Calculated properties

1. monoclinic MgCrP$_2$O$_7$ in C2: r²SCAN+U average volume per atom 11.0 Å3/atom
2. LaRh3Zn2 in P6/mmm: r2SCAN meta-GGA formation energy per atom -0.59 eV per atom
3. rhombohedral Rb$_2$LiCoF$_6$ in R$\bar{3}$m: r²SCAN0 r²SCAN0 energy gap E$_g$ 5.35 eV
4. orthorhombic rubidium lead trichloride in Pnma: DFT (PBEsol) net spin moment 0.00 μB per atom
5. cubic Fe$_2$Co$_3$NiGe$_2$ in Pn$\bar{3}$m: r2SCAN meta-GGA net spin moment 1.40 μB per atom
6. monoclinic SrPa$_2$O$_6$ in C2/c: HSE06 hybrid DFT net spin moment 0.00 μB per atom
7. monoclinic Ba(OH)$_2$·3H$_2$O in Pm: r²SCAN+rVV10 net spin moment 0.00 μB per atom
8. monoclinic WMn$_2$FeB$_4$ in Pm: r2SCAN meta-GGA formation energy per atom -0.40 eV per atom
9. monoclinic Ga$_3$PTe$_3$ in Cm: HSEsol average volume per atom 26.9 Å3/atom
10. KI in P63/mmc: r²SCAN+rVV10 density 2.56 g/cm3, ΔE vs. competing phases 94 meV/atom, E$_{coh}$ 2.79 eV per atom [experimental value: KI (Fm-3m): density 3.1 g/cm³, cohesive energy 2.7 eV per atom]
11. orthorhombic Sc$_6$RuOsAl in Immm: r2SCAN meta-GGA formation energy per atom -0.39 eV per atom
12. tetragonal ScRh$_4$Si$_2$ in P4$_2$/mnm: DFT (PBE) net spin moment 0.00 μB per atom
13. GaVMo2O6 in R-3: r²SCAN+U (remark: the magnetic order is undecided) maximum on-site magnetic moment 1.68 Bohr magnetons, μ_0M_s 0.00 T, energy of the lowest non-ferromagnetic order relative to the ferromagnetic state -212 meV per magnetic atom
14. orthorhombic ZnSnN2 in Pna21: r²SCAN+rVV10 average volume per atom 13.4 Å3/atom
15. hexagonal YCuGe in P6$_3$/mmc: r2SCAN meta-GGA bulk modulus K 97 GPa
16. hexagonal KNa$_2$Zn$_3$Sb$_3$ in P$\bar{6}$m2: HSE06 hybrid DFT calculated min. direct gap 1.44 eV
17. scheelite-type europium orthoniobate: r2SCAN meta-GGA (remark: the magnetic order is undecided) net spin moment 1.00 μB per atom
18. rhombohedral ScCrS$_3$ in R$\bar{3}$: r²SCAN+rVV10 net spin moment 0.60 μB per atom
19. orthorhombic NaLiCrO$_4$ in Imma: r2SCAN meta-GGA formation energy per atom -2.05 eV per atom
20. monoclinic U$_3$P$_3$S in Cc: r2SCAN meta-GGA formation energy per atom -1.39 eV per atom
21. rhombohedral Li$_3$CrF$_6$ in R3, double counting: following, kelvin: 600: PBEsol+DMFT at 600 K, paramagnetic maximum single-axis long-lived local moment of the paramagnetic phase from DMFT 2.9 Bohr magnetons, highest DMFT-calculated instantaneous local moment along the quantization axis 3.02 Bohr magnetons
22. MnNi2Pd in P4/mmm: r²SCAN+rVV10 net spin moment 1.36 μB per atom
23. tetragonal ThReO$_4$(PO$_4$) in I$\bar{4}$m2: r2SCAN meta-GGA density 5.36 g/cm3, ΔE vs. competing phases 53 meV/atom, E$_{coh}$ 6.16 eV per atom
24. monoclinic Fe$_2$Ti$_2$O$_7$ in Cm: r²SCAN+U maximum on-site magnetic moment 3.88 Bohr magnetons, μ_0M_s 0.00 T, energy of the lowest non-ferromagnetic order relative to the ferromagnetic state -156.4 meV per magnetic atom
25. trigonal NaCaCrF$_6$ in P$\bar{3}$1c: r²SCAN+U density 3.17 g/cm3, ΔE vs. competing phases 2 meV/atom
26. monoclinic bismuth trioxide in C2/m: r²SCAN+rVV10 average volume per atom 16.8 Å3/atom [experimental value: Bi2O3 (P-421c): volume 16.91 Å³/atom (diffraction)]
27. monoclinic Li$_2$TcCl$_6$ in C2/m: r2SCAN meta-GGA formation energy per atom -1.51 eV per atom
28. orthorhombic CaFeCrO$_4$ in Imma: DFT (PBE) formation energy per atom -1.96 eV per atom
29. Ra3Cd2O3S2 in R3m: HSE06 hybrid DFT calculated min. direct gap 2.86 eV
30. tetragonal NbCo$_2$Rh$_5$ in P4/mmm: r2SCAN meta-GGA average volume per atom 13.6 Å3/atom
31. monoclinic cupric nitrate in C2/c: r2SCAN meta-GGA calculated min. direct gap 1.65 eV
32. tetragonal Sr$_2$La$_7$Fe$_2$N$_9$ in I4/mmm: r2SCAN meta-GGA maximum on-site magnetic moment 2.55 Bohr magnetons, μ_0M_s 0.00 T, absolute DOS spin polarization at E$_F$ 0.0 %, energy of the lowest non-ferromagnetic order relative to the ferromagnetic state -4 meV per magnetic atom